{"formula": "CaMnF₆", "sg": "P312, No. 149", "xc": "HSE06", "theoretical widest gap near the Fermi level [eV]": 5.393, "theoretical gap between filled and empty levels [eV]": 5.393, "largest spin moment on one atom [μB]": 2.872}
{"formula": "Ruddlesden–Popper Sr₃Ti₂O₇", "case": "Pb substituting for Sr (12-fold site), 1/12 substitution", "xc": "HSE06", "theoretical widest gap near the Fermi level [eV]": 3.446, "theoretical gap between filled and empty levels [eV]": 3.446, "measured": "undoped Sr3Ti2O7 (I4/mmm): band gap = 3.14 eV (powder, UV-visible diffuse reflectance)"}